Calculations on cubic boron arsenide in F-43m, #216 (-2.4% isotropic strain within the (001) plane) with PBE0@PBE yield a theoretical E_gap of 2.11 eV. When unstrained BAs (zincblende, F-43m) is measured, the band gap is 1.82 eV.
With MACE-MPA-0 (machine-learned potential), we obtain for AlCWZr in P6_3mc, #186 a formation enthalpy of -0.39 eV atom⁻¹.
Calculations on GeHfS in P4/nmm, #129 with GGA-PBEsol (remark: doubtful) yield a density of states within about 0.4 eV of the Fermi energy of 0.123 states/eV per atom.
With HSE06@PBE, we obtain for rock-salt SrTe in Fm-3m a theoretical E_gap of 2.40 eV. In the lab, it shows a smallest direct gap of 3.6 eV (optical spectroscopy).
With PBE0@PBE, we obtain for silicon carbide in P3m1, #156 a theoretical minimum direct band gap of 3.908 eV. Experimentally, SiC (cubic, F-43m) has a smallest direct gap of 6.0 eV (300 K).
Calculations on B11 AgZr with rVV10 yield a density of states within about 0.2 eV of the Fermi energy of 0.590 states/eV per atom and a Fermi-surface average of v_F of 4.569 10⁵ m/s.
With HSEsol, we obtain for Ga2InN4Sc in P4mm, #99 a theoretical minimum direct band gap of 2.102 eV.
With HSE, we obtain for CuAu-ordered AlGaN2 in P-4m2, #115 a theoretical minimum direct band gap of 4.178 eV.
Calculations on rock-salt NaF in Fm-3m with GGA-PBE yield a formation enthalpy of -2.72 eV atom⁻¹. In experiments on it, the formation enthalpy is -2.949 eV/atom (rock-salt).
With GGA-PBEsol, we obtain for AlNaSi in P4/nmm, #129 (-1% isotropic strain within the (001) plane) a lattice strain perpendicular to the (001) planes of 0.575 %.
With r²SCAN, we obtain for beta1-Cu3Al in Fm-3m (at 20 GPa) a density of states within about 0.2 eV of the Fermi energy of 0.241 states/eV per atom, a Fermi-surface average of v_F of 12.42 10⁵ m/s, an orientationally averaged unscreened plasma frequency of 9.643 eV and a direction-averaged ρλ of 6.725 10⁻¹⁶ Ω m².
Calculations on NbMoCN in P3m1 with r²SCAN (remark: without LO-TO splitting) yield a highest phonon wavenumber at q = 0 (without LO–TO splitting) of 697 cm-1.